HSE06 run on zinc-blende CdTe, temperature: 300 finished: largest principal value of the lattice thermal conductivity tensor at 300 K (HSE06, phonon BTE) = 6.83 W m-1 K-1, direction-averaged LTC in the isotopically pure limit at 300 K (phonon BTE at the HSE06 level) = 6.95 W m-1 K-1, four-phonon scattering rate normalized to the total rate for heat-carrying phonons at 300 K (BTE at the HSE06 level) = 23.7 %, phonon MFP at 50% of cumulative κL at 300 K from the HSE06 Boltzmann transport equation = 187.5 nm, a-axis lattice thermal conductivity at 300 K (BTE, HSE06) = 6.83 W m-1 K-1, bb component of the lattice thermal conductivity tensor at 300 K (BTE with HSE06 force constants) = 6.83 W m-1 K-1 [measured: thermal conductivity = 0.06 W/(cm K) (zincblende)]
HSE06 run on NiSi3P4 (space group I-42m), temperature: 300 finished: largest principal value of the lattice thermal conductivity tensor at 300 K (HSE06, phonon BTE) = 49.27 W m-1 K-1, direction-averaged LTC in the isotopically pure limit at 300 K (phonon BTE at the HSE06 level) = 49.01 W m-1 K-1, four-phonon scattering rate normalized to the total rate for heat-carrying phonons at 300 K (BTE at the HSE06 level) = 4.5 %, phonon MFP at 50% of cumulative κL at 300 K from the HSE06 Boltzmann transport equation = 280.8 nm, a-axis lattice thermal conductivity at 300 K (BTE, HSE06) = 49.27 W m-1 K-1, bb component of the lattice thermal conductivity tensor at 300 K (BTE with HSE06 force constants) = 49.27 W m-1 K-1 [measured: thermal conductivity = 10 W/(m K) (polycrystal, 300 K, PPMS thermal transport option)]